First-principles data

Compound  Space group  System  Method  Result  experimental value
vanadium tungsten oxide (V2WO8)  No. 1  P1 ordering, 30% unlike pairs  DFT-PBEsol  mean atomic volume 12.6 Å^3/atom  -
post-perovskite MgGeO3  Cmcm  +0.5% biaxial strain in the (001) plane  optB88-vdW  CBM effective mass 0.28 m_0  -
HP-Bi2O3  No. 159  -  DFT-PBEsol  mean atomic volume 15.3 Å^3/atom  Bi2O3 (P-421c): volume 16.88 Å³/atom (diffraction)
Co3PdPt2  Amm2  spins alternating (110) planes  DFT-PBEsol  density of states within about 0.4 eV of the Fermi energy 1.634 states/eV per atom; maximum spin magnetic moment on a single atom 1.893 Bohr magnetons  -
Fe3PtPd4 intermetallic  No. 47  -  DFT-PBEsol  density of states within about 0.2 eV of the Fermi energy 0.821 states/eV per atom; spin polarization near E_F -61.54 %; maximum spin magnetic moment on a single atom 3.095 Bohr magnetons  -
cesium mercury selenide (Cs2HgSe2)  No. 12  +2.4% biaxial (001) strain at constant perpendicular cell length  DFT-PBEsol  theoretical band gap 1.61 eV  unstrained Cs2HgSe2 (Pbam): band gap 2.9 eV (powder, diffuse reflectance)
In2Te3  Fdd2  -  DFT (r2SCAN)  density of states within about 0.2 eV of the Fermi energy 0.159 states/eV per atom  -
Cd2Y3 intermetallic  No. 123  external pressure of 6 GPa  r2SCAN+rVV10  density of states within about 0.2 eV of the Fermi energy 1.029 states/eV per atom  -
rhenium silicide (Re3Si)  No. 225  -  HSEsol  density of states within about 0.2 eV of the Fermi energy 0.476 states/eV per atom; mean magnitude of the group velocity on the Fermi surface 4.718 10⁵ m/s; arithmetic mean of the Voigt and Reuss shear moduli 72.73 GPa; VRH-averaged elastic modulus E 204.6 GPa; single-crystal elastic constant C11 463.6 GPa; single-crystal elastic constant C12 317.4 GPa  -
cadmium mercury sulfide (Cd2HgS3)  No. 44  -  MACE-MPA-0 (machine-learned potential)  arithmetic mean of the Voigt and Reuss shear moduli 14.74 GPa; VRH-averaged elastic modulus E 40.28 GPa; Poisson's ratio ν_H in the Hill approximation 0.367; longitudinal sound velocity v_l (polycrystalline) 3.592 km s⁻¹; v_t (polycrystal) 1.647 km s⁻¹; Debye temperature Θ_D from the average sound velocity 185.2 K  -
Mn6CN2  No. 162  -  DFT-PBEsol  arithmetic mean of the Voigt and Reuss shear moduli 109.8 GPa; VRH-averaged elastic modulus E 287.3 GPa; single-crystal elastic constant C11 371.1 GPa; single-crystal elastic constant C12 177.3 GPa; single-crystal elastic constant C13 187.0 GPa; single-crystal elastic constant C33 400.6 GPa  -
HfZrCr4  P-3m1  -  hybrid DFT (HSE06)  density of states within about 0.4 eV of the Fermi energy 0.546 states/eV per atom  -
rhodium rhenium arsenide (Rh3ReAs4)  No. 6  -  DFT (r2SCAN)  density of states within about 0.2 eV of the Fermi energy 0.509 states/eV per atom; arithmetic mean of the Voigt and Reuss shear moduli 68.17 GPa; VRH-averaged elastic modulus E 181.3 GPa; Poisson's ratio ν_H in the Hill approximation 0.330; longitudinal sound velocity v_l (polycrystalline) 5.053 km s⁻¹; v_t (polycrystal) 2.545 km s⁻¹  -
HfNbGe2  P-6m2  at 5 GPa  DFT (r2SCAN)  density of states within about 0.2 eV of the Fermi energy 0.487 states/eV per atom; mean magnitude of the group velocity on the Fermi surface 5.456 10⁵ m/s  -
skippenite (Bi2Se2Te)  -  [0001] axis strained uniaxially by +2.4%  mBJ  E_onset (α = 10 μm⁻¹) 1.682 eV; reflectance R at λ = 589 nm 54.00 %; RI at 589 nm 5.719; k (589 nm) 2.142; RI at 193 nm 0.943; k (193 nm) 1.579  -
Sc3InO6  R3  on the lattice of Sc3VO6  evGW0@r2SCAN  E_onset (α = 10 μm⁻¹) 6.784 eV; reflectance R at λ = 589 nm 10.73 %; RI at 589 nm 1.974; k (589 nm) 0.000; RI at 193 nm 2.573; k (193 nm) 0.015  -
Ni2Au3CuSn6 intermetallic  No. 162  (0001) in-plane biaxial strain of +0.5%  DFT (r2SCAN)  strain energy per atom 0.396 meV per atom; average in-plane stress (tensile positive) 0.809 GPa  -
CaCd2S3  C2/m  -  DFT (r2SCAN)  formation energy from the elements -1.31 eV atom⁻¹  -
Li3AgSc4Se8  P-3m1  -  HSE12s  theoretical lowest direct band-gap energy E_dir 1.661 eV  -
BaGaBO4  No. 62  -  DFT-PBEsol  CBM effective mass 0.43 m_0  -
Ag5Cu3  I4mm  -1% uniaxial strain along [100]  PET-OMAD-S (machine-learned potential)  mean atomic volume 14.7 Å^3/atom  -
Hf2Pt2S3Se5  P3m1  +2% uniaxial strain along [1-100]  r2SCAN+D3(BJ)  strain energy per atom 3.662 meV per atom; uniaxial stress (+ tensile, − compressive) 2.680 GPa  -
sodium lanthanum arsenide (Na3LaAs2)  No. 164  -  DFT (r2SCAN)  density ρ 4.140 g cm⁻³; mean nearest-neighbor separation 2.927 angstrom; a-axis lattice constant 4.718 angstrom; length of lattice vector c 7.442 angstrom; mean first-shell distance ⟨R⟩ for the Na site 3.058 angstrom  -
barium calcium manganese oxide (BaCaMnO4)  No. 107  same cell size and shape as BaSrMnO4  DFT (r2SCAN)  maximum spin magnetic moment on a single atom 2.582 Bohr magnetons  -